Computed values

Compound, Space group, Case, Theory, Result
cubic Cu3In, Pm-3m, -, DFT-r2SCAN, magnetic moment per atom 0.0 μB per atom
tetragonal ordered Hg0.6Zn0.4BeTe2, I-4, -, G0W0 with spin-orbit coupling, theoretical VBM–CBM gap 2.1 eV
cubic La3NBr3, I4_132, -, r²SCAN+rVV10, density ρ 6.03 g/cm³; signed distance to the hull of all other phases (positive above) 54 meV atom⁻¹; cohesive energy (E_coh) 5.01 eV atom⁻¹; density of states at the Fermi energy 0.34 per eV per atom
monoclinic Ca8Hf3GeO16, P2_1/m, ion: Mn2+, "a hybrid's calculation of manganese's light (HSE06 ΔSCF on r²SCAN+U's structure, scaled to measurement)", luminescence energy of divalent manganese 1.79 eV
rhombohedral RbZr6O12, R-3, -, DFT-PBEsol, modulus of rigidity 46 GPa; Young's modulus 122 GPa
ZnSiO3, Cmme, -, "a hybrid's calculation of manganese's light (HSE06 ΔSCF on r²SCAN+U's structure, scaled to measurement)", luminescence energy of divalent manganese 2.05 eV
monoclinic K2C2O4·H2O, C2/c, -, r²SCAN+rVV10, E_ST (hole) 1.25 eV; STH level depth 3.24 eV
orthorhombic Hf2MnIr, Amm2, -, DFT-r2SCAN, cell volume per atom 18 Å3/atom